Benchmark for L10 InMg

Lattice constant a: experiment: 3.25 Å (NaBi type) | calculated: PBEsol 3.204 Å; r2SCAN 3.229 Å; PBE 3.259 Å
Volume: experiment: 23.03 Å³/atom (diffraction) | calculated: HISS 22.86 Å³/atom; TPSS 22.94 Å³/atom; r2SCAN 22.68 Å³/atom; revTPSS 22.41 Å³/atom; PBEsol 22.48 Å³/atom; PET-OMat-S (machine-learned potential) 23.49 Å³/atom; MACE-MPA-0 (machine-learned potential) 23.54 Å³/atom; HSE06 23.04 Å³/atom; WC 22.61 Å³/atom; PBE 23.53 Å³/atom; TM 22 Å³/atom; AM05 22.73 Å³/atom; LDA 21.54 Å³/atom; r2SCAN+rVV10 22.39 Å³/atom
Lattice constant c: experiment: 4.392 Å (diffraction); 4.38 Å (L1_0 (AuCu type)); 4.39 Å (NaBi type) | calculated: PBEsol 4.349 Å; PBE 4.431 Å; r2SCAN 4.325 Å